Calculated properties

Cr₂SbO₆ in P4₂/mnm, tetragonal was studied in PBE, where its computed band-gap energy equals 0.0 eV.

Within HSE06, LiInGe₂P₄ in I-4, tetragonal is found to have a computed band-gap energy of 1.9 eV.

Hf₃Mo₂Si₃ in P6₃/mcm, hexagonal was studied in r2SCAN, where its computed band-gap energy equals 0.0 eV.

Within r2SCAN, SrFeH8 in I-4m2 is found to have a computed band-gap energy of 2.7 eV.

Within HSE06, HgReCl₆ in P312, trigonal is found to have a computed band-gap energy of 2.5 eV.

Fe₃Rh in R-3m, rhombohedral was studied in r2SCAN, where its computed band-gap energy equals 0.0 eV.

Within HSE06, Tm₂O₃ in R-3c, rhombohedral (remark: 4f levels left out) is found to have a computed band-gap energy of 6.2 eV. In experiments on Tm2O3 (Ia-3), the band gap is 5.4 eV.

Mg3Mn4Fe9As8 in P4mm was studied in r2SCAN, where its computed band-gap energy equals 0.0 eV.

Ti₂O₃ in C2/m, monoclinic was studied in r2SCAN+U, where its computed band-gap energy equals 0.5 eV. In experiments on Ti2O3 (corundum, R-3c), the band gap is 0.2 eV (approximate, semiconducting phase below 390 K).

Na₂AgF₄ in P2₁/c, monoclinic was studied in r2SCAN, where its computed band-gap energy equals 1.1 eV.

Within HSE06, NaOH in Pbcm, orthorhombic is found to have a computed band-gap energy of 5.5 eV.

Within HSE06+D3, Ni₂SeBr₂ in P-3m1, trigonal is found to have a computed band-gap energy of 2.3 eV.

Within r2SCAN, CsIn₅Te₈ in I-4m2, tetragonal is found to have a computed band-gap energy of 1.0 eV.

Within r2SCANh, CaBeS₂ in I-42d, tetragonal is found to have a computed band-gap energy of 3.8 eV.

Within HSE06, Ca₄In₂Te₅ in R-3m, rhombohedral is found to have a computed band-gap energy of 0.9 eV.

NaBiO₂ in C2/c, monoclinic was studied in DD-r2SCANH with spin-orbit coupling, where its computed band-gap energy equals 2.8 eV.

CdAl2Se4 in Pmm2 was studied in HSE06, where its computed band-gap energy equals 1.8 eV. Measurements on CdAl2Se4 (I-4) find a band gap of 3.08 eV (13 K, optical energy gap).

Within PBE, MnFe₂P in I-4, tetragonal is found to have a computed band-gap energy of 0.0 eV.

ZnAl2Se4 in I-4 was studied in HSE06, where its computed band-gap energy equals 3.3 eV. In experiments on it, the band gap is 3.52 eV (at 13 K, by optical spectroscopy, on a single crystal).

KLiBe2As2 in P-3m1 was studied in HSE06, where its computed band-gap energy equals 1.9 eV.

BaCdSi₄S₁₀ in I-4, tetragonal was studied in HSE06, where its computed band-gap energy equals 4.1 eV.

FePS in P21/c was studied in HSE06, where its computed band-gap energy equals 1.2 eV. When FePS (P21/c) is measured, the band gap is 0.25 eV (arsenopyrite type, ceramic, thermal gap, from data above 500 K, resistivity versus temperature).

Within HSE06, CsLi₃Zn₂Se₄ in Imm2, orthorhombic is found to have a computed band-gap energy of 2.9 eV.

Within r2SCAN, SrZn2 in P63/mmc is found to have a computed band-gap energy of 0.0 eV.

Sr₂InTaO₆ in I4/m, tetragonal was studied in HSE06, where its computed band-gap energy equals 5.9 eV. Experiment gives Sr2InTaO6 (P21/c) a band gap of 3.84 eV (powder, diffuse reflectance).

Within HSE06+D3, kieserite (MgSO₄·H₂O) is found to have a computed band-gap energy of 7.8 eV.

K₂NiO₂ in Ibam, orthorhombic was studied in r2SCAN, where its computed band-gap energy equals 0.9 eV.

Mn₃CrO₆ in Ia-3, cubic was studied in HSE06, where its computed band-gap energy equals 2.9 eV.

Within HSE06 with spin-orbit coupling, CaBi₂Te₄ in R-3m, rhombohedral is found to have a computed band-gap energy of 0.3 eV.

Within r2SCAN, Ge2O3 in R-3 is found to have a computed band-gap energy of 3.5 eV.

HfAuAl in P4122 was studied in r2SCAN, where its computed band-gap energy equals 0.0 eV.

Zr₃Nb₂Rh₃ in P6₃/mcm, hexagonal was studied in PBE, where its computed band-gap energy equals 0.0 eV.